DFT results

[DFT-PBE] zirconium titanium carbide Zr2TiC in P63/mmc, #194, +1.6% biaxial strain in the (0001) plane: mean density of states in a window of roughly ±0.2 eV centred on EF = 0.628 states/eV per atom
[revPBE] fluorite MgF2 in Fm-3m: hole effective mass (harmonic mean over directions) = 2.158 m_e
[DFT-r2SCAN] Ti2Cl3Br3, 2D sheet: maximum atom-resolved spin moment = 0.766 μ_B
[HSE03] MgZnTe2 in P1, Cm order with 58% unlike pairs: theoretical band gap = 2.3 eV
[MACE-MPA-0 (machine-learned potential)] magnesium zinc oxide Mg4Zn3O7 in C2/m, #12, C2/m order with 52% unlike pairs: Voigt–Reuss–Hill shear modulus = 88.00 GPa, Young's modulus E in the Hill approximation = 223.3 GPa, relative energy E_rel (reference: Cm ordering) = -2.760 meV/atom
[SevenNet-0+D3(BJ) (machine-learned potential)] Li4SrS2Br2 in P4/mmm, #123: K0 = 30 GPa
[rigid-ion Morse (force field)] barium zirconium titanium oxide Ba3ZrTi2O9 in Cmmm, #65, -1.6% uniaxial strain along [100]: volume per atom = 13 Å³/atom
[DFT-PBE] Cs2LiLuCl6 in R-3m, -1.2% uniaxial strain along [11-20]: hole effective mass (harmonic mean over directions) = 1.317 m_e
[Stillinger-Weber (force field)] Zn5S4Te in R3m, #160 (remark: without LO-TO splitting): highest-frequency Γ mode without LO–TO splitting = 453 cm^-1
[PET-OMAD-S (machine-learned potential)] Mg2LiGe in F-43m: E_form = -0.1 eV per atom
[DFT-HSE06] Al2PAs in C2: theoretical Eg^dir = 2.185 eV
[DFT-PBE] Pb2CGe in P-4m2, #115: lowest zone-centre optic mode frequency (negative when imaginary) = 40.88 cm^-1
[DFT-r2SCAN] In3CuSn in Cm (remark: doubtful: it includes the strain energy of another functional's geometry): E_form = 0.1 eV per atom
[LAK] SiGe in R-3m, #166: hole effective mass (harmonic mean over directions) = 0.149 m_e
[DFT-PBEsol] ruthenium cobalt platinum silicide RuCoPtSi6 in P-3m1, #164, P-3m1 order with 0% unlike pairs: volume per atom = 14 Å³/atom
[DFT-PBEsol] mercury zinc sulfide HgZn3S4 in P3m1, #156, +1% biaxial strain in the (10-10) plane: volume per atom = 21 Å³/atom
[DFT (LDA)] Ag3In3Bi2 in Pm, at 1.5 GPa: mean density of states in a window of roughly ±0.2 eV centred on EF = 0.399 states/eV per atom
[PET-OMAD-S (machine-learned potential)] Sn4Ge9Si3 in P3m1, -1.5% uniaxial strain along [0001]: strain-induced change in total energy = 1.695 meV/atom, longitudinal stress in uniaxial tension (+) or compression (−) = -1.472 GPa
[DFT-r2SCAN] Li4NbAg3O8 in C2/m, on the lattice of Li4NbCu3O8 (remark: doubtful): mean density of states in a window of roughly ±0.4 eV centred on EF = 0.361 states/eV per atom
[DFT-PBEsol] scandium gallium oxide ScGaO3 in P63/mmc, #194: hole effective mass (harmonic mean over directions) = 1.070 m_e
[SevenNet-0+D3(BJ) (machine-learned potential)] NaHSeO4 in P21/c: volume per atom = 13 Å³/atom; vs observed: volume = 13.01 Å³/atom (diffraction)
[DFT-PBE] LaOH in Fddd, #70, at 12 GPa: volume per atom = 16 Å³/atom
[DFT-HSE06] cubic SrTiO3 in Pm-3m, #221: theoretical Eg^dir = 3.716 eV; vs observed: smallest direct gap = 3.75 eV (perovskite, ellipsometry)
[DFT-r2SCAN] PbTaAsO6 in P312, #149: theoretical band gap = 2.0 eV